Simulation summary

We ran HSE06@PBE on an atomically thin sheet of BiSbGa2Te6 (under an in-plane biaxial strain of +1.5%) and found that its calculated band gap Eg is 0.85 eV.
When ordered Ge1.5Si1.5N4 [Pm] is calculated with HSE06@PBE, the calculated band gap Eg is 4.60 eV.
We ran r²SCAN on Ba2HfPbO6 [P4/mmm] ([100] axis strained uniaxially by +1.5%) and found that its calculated band gap Eg is 0.44 eV.
When AgZn2GaO4 [P2/m] (lattice parameters set to AgCd2GaO4 values) is calculated with PBE, the calculated band gap Eg is 0.00 eV.
When NbP [P63/mmc] (relaxed from the NiAs structure type) is calculated with HSE06, the calculated band gap Eg is 0.00 eV. As measured, NbP (non-centrosymmetric tetragonal, I41md) has a band gap of 0 eV (metallic, no gap).
When LiBS2 [P3m1] ([0001] axis strained uniaxially by +1%) is calculated with rev-vdW-DF2, the calculated band gap Eg is 0.86 eV.
When GaInO3 [C2/m] is calculated with optB86b-vdW, the calculated band gap Eg is 1.49 eV. Experiment gives it a band gap of 3.3 eV (β-Ga2O3 type, approximate).
When ordered AlP0.2As0.8 [R3m] (-1% (0001) biaxial strain) is calculated with vdW-DF-cx, the calculated band gap Eg is 1.35 eV.
We ran r²SCAN on ordered Sc0.6In0.4N [R-3m] and found that its calculated band gap Eg is 1.57 eV.
We ran HSE06 on zinc-blende Si0.5Ge0.5 ([111] axis strained uniaxially by -1%) and found that its calculated band gap Eg is 1.02 eV. In experiments on Si0.5Ge0.5 (alloy, amorphous), the optical gap is 1.45 eV (film, hydrogenated a-Si,Ge:H, about 50 at.% Ge, glow discharge, Tauc plot).
When O3-type NaCrS2 (-3% (0001) biaxial strain) is calculated with B3LYP, the calculated band gap Eg is 2.63 eV.
When h-MgO [P63/mmc] is calculated with PBE0, the calculated band gap Eg is 5.73 eV. In experiments on MgO (Fm-3m), the band gap is 7.8 eV (direct).
We ran r²SCAN+D3(BJ) on Hf2ZrS5Se [P3m1] (+1.5% (0001) biaxial strain) and found that its calculated band gap Eg is 1.04 eV.
We ran WC on SnGe2SeTe2 [P3m1] and found that its calculated band gap Eg is 0.32 eV.
When ordered Sc0.5In0.5N [P3m1] is calculated with r²SCAN, the calculated band gap Eg is 1.59 eV.
When wurtzite InAs is calculated with HSE06, the calculated band gap Eg is 0.47 eV. In experiments on InAs (wurtzite, P63mc), the band gap is 0.48 eV (nanostructure, 10 K, polarized photocurrent spectroscopy).